DFT results

Within MACE-MPA-0 (machine-learned potential), rock-salt SnTe (Fm-3m) is found to have a volume of 33 Å³/atom. In experiments on it, the volume is 31.11 Å³/atom (diffraction).

Within DFT (PBE), InScO3 (P3m1, no. 156) (remark: doubtful: it includes the strain energy of another functional's geometry) is found to have an energy of formation of -2.4 eV/atom.

HfNbN2 (P2/m, no. 10) was studied in AM05 (remark: doubtful: it includes the strain energy of another functional's geometry), where its energy relative to the C2/m order equals 40.76 meV/atom.

NbWS2Se2 (Pm, no. 6) was studied in PBE+D3(BJ), where its energy of formation equals -0.9 eV/atom.

Within DFT (PBE), Pb2SSe (R-3m, no. 166) (+1.5% equibiaxial strain in (0001)) (remark: without LO-TO splitting) is found to have a top optical phonon of 179 cm-1.

Within DFT (PBE), anatase titania (I41/amd, no. 141) (-0.8% equibiaxial strain in (100)) is found to have a mean electron mass of 0.59 m_e. In experiments on unstrained TiO2 (anatase, I41/amd), the electron mass is 1 m_e (approximate).

Within DFT (PBEsol), SrAl2ZrO6 (R32, no. 155) (under 16 GPa) (remark: doubtful) is found to have a mean electron mass of 1.38 m_e.

ZrTa3Nb4N8 (P3m1, no. 156) (+0.75% equibiaxial strain in (0001)) was studied in WC, where its density of states within about 0.4 eV of the Fermi level equals 0.247 states/eV per atom.